{"formula": "Ba3 In2 O6", "sg": "I4/mmm", "case": "Sr_Ba (22-fold site), site fraction 1/9", "xc": "PBEsol", "calculated max. energy gap near E_F [eV]": 0.958, "calculated energy separation between the highest filled and lowest empty states [eV]": 0.958, "experiment": "undoped Ba3 In2 O6 (tetragonal, I4/mmm): band gap = 2.8 eV (powder)"}